Computed values

r²SCAN predicts that ordered In0.5Al0.5Sb [P3m1] has a volume per atom of 32.3 A^3/atom. PET-MAD-S 1.6 (machine-learned potential) predicts that Sn3Ge [P-4m2] has a volume per atom of 32.3 A^3/atom. LAK predicts that rock salt TiN [Fm-3m] has a volume per atom of 9.8 A^3/atom. In experiments on it, the volume is 9.49 Å³/atom (diffraction). GFN1-xTB (tight binding) predicts that Ga4SbPAs2 [Pm] (m/n superlattice, m = 1, n = 1) has a volume per atom of 24.8 A^3/atom. LDA gives InBPSb [P3m1] a volume per atom of 21.0 A^3/atom. PBE+D3(BJ) predicts that MoReS2TeSe [Pm] (m/n superlattice, m = 2, n = 2) has a volume per atom of 19.0 A^3/atom. PBE predicts that TiSnSi2Ge4 [P-42m] (m/n superlattice, m = 1, n = 1) has a volume per atom of 24.5 A^3/atom. r²SCAN predicts that NaSbSe2 [Pmmn] has a volume per atom of 25.6 A^3/atom. PBEsol predicts that HfTiPd2Cd2Zn2 [Pmm2] (2 + 2 superlattice) has a volume per atom of 16.6 A^3/atom. MACE-MPA-0 (machine-learned potential) predicts that Ga3As2Sb [I-4m2] has a volume per atom of 25.7 A^3/atom. PBE gives ordered Zn0.5Cd0.5Te [P3m1] (m/n superlattice, m = 1, n = 1) a volume per atom of 32.8 A^3/atom. PET-OMat-S (machine-learned potential) gives Ti2CuRuNi2Al2 [P4mm] (2 + 2 superlattice) a volume per atom of 13.5 A^3/atom.